Calculated properties

1. rock-salt zinc monoxide, -1.5% [111] uniaxial strain: mBJ calculated smallest valence-to-conduction band gap at the same k-point 4.345 eV; vs expt.: unstrained ZnO (P63mc): band gap = 3.2 eV (300 K)
2. Fr4ZnP2 [R-3m]: DFT (PBEsol) Debye temperature from elastic constants 105.2 K
3. Cu4IrNiAl6 [P4mm]: SevenNet-l3i5 (machine-learned potential) arithmetic mean of the Voigt and Reuss shear moduli 22.69 GPa, Hill Young's modulus E_H 63.75 GPa, elastic stiffness coefficient c11 148.9 GPa, elastic stiffness coefficient c12 118.5 GPa, elastic stiffness coefficient c13 116.1 GPa, elastic stiffness coefficient c33 107.9 GPa
4. CsK2RhO2 [I4/mmm]: r2SCAN meta-GGA cell volume per atom 24 Å^3/atom
5. In6AlGaAs8 [Amm2]: r2SCAN meta-GGA ρ 5.337 g/cm^3, nearest-neighbor distance averaged over all atoms 2.533 angstrom, cell parameter a 8.488 angstrom, cell length b 8.484 angstrom, lattice constant c 11.97 angstrom, mean distance between the arsenic site and the 4 closest atoms 2.598 angstrom
6. Co4Ag3In3Sn2 [R3m]: DFT (PBEsol) (remark: not the ground state) cell volume per atom 18 Å^3/atom
7. FeCo2PtN [P4/mmm], -2% isotropic strain within the (001) plane: SevenNet-0 (machine-learned potential) cell volume per atom 11 Å^3/atom
8. Be2BO3H [R-3c], +1.5% isotropic strain within the (0001) plane: mTASK effective mass of electrons 4.46 m₀
9. Cu2MnSiS3Se [Cm]: DFT (PBEsol) polycrystalline shear wave velocity 2.505 km/s, Debye temperature from elastic constants 316.3 K
10. Gd2B3C2 [Cmmm], +1.5% [001] uniaxial strain: r2SCAN meta-GGA calculated VBM–CBM gap 0.0 eV
11. Ga3PBi2 [P4/mmm]: r2SCAN meta-GGA density of states N(E) averaged over approximately E_F ± 0.2 eV 0.429 states/eV per atom
12. Co6AgRu2Al6 [Fmmm]: DFT (PBEsol) calculated VBM–CBM gap 0.0 eV
13. HfAuNi4 [F-43m]: PET-OMat-S (machine-learned potential) E_f -0.4 eV per atom
14. LiAg2PCl6 [R3]: Hartree-Fock calculated VBM–CBM gap 11.5 eV
15. CdO [P63mc], at 4 GPa: PET-MAD-S 1.6 (machine-learned potential) cell volume per atom 16 Å^3/atom; vs expt.: CdO (Fm-3m) at ambient pressure: volume = 12.94 Å³/atom (diffraction)
16. Sc5SeTe4 [R-3m]: DFT (PBEsol) cell volume per atom 23 Å^3/atom